{"formula": "ordered Si₀.₅Ge₀.₅", "sg": "P6₃/mmc, hexagonal", "xc": "revPBE", "volume per atom [Å3/atom]": 18.7}
{"formula": "ThCoGa4", "sg": "Cmcm", "xc": "GGA-PBEsol", "volume per atom [Å3/atom]": 17.3}
{"formula": "wurtzite magnesium selenide", "sg": "P6₃mc, hexagonal", "xc": "WC", "volume per atom [Å3/atom]": 26.2}
{"formula": "antifluorite dilithium telluride", "xc": "r²SCAN", "volume per atom [Å3/atom]": 23.2, "experiment": "volume 22.93 Å³/atom (diffraction)"}
{"formula": "TiS2", "sg": "P-3m1", "xc": "r²SCAN+rVV10", "volume per atom [Å3/atom]": 19.3, "experiment": "volume 19.14 Å³/atom (diffraction)"}
{"formula": "Pb₄TiRuTa₂O₁₂", "sg": "I4/mmm, tetragonal", "xc": "r²SCAN", "volume per atom [Å3/atom]": 12.9}
{"formula": "TaSbO₅", "sg": "I4mm, tetragonal", "case": "external pressure of 10 GPa", "xc": "PET-OMAD-S (machine-learned potential)", "volume per atom [Å3/atom]": 16.9}
{"formula": "rock-salt silver monochloride", "sg": "Fm3̄m, cubic", "xc": "PET-OMat-S (machine-learned potential)", "volume per atom [Å3/atom]": 22.0, "experiment": "volume 21.33 Å³/atom (diffraction)"}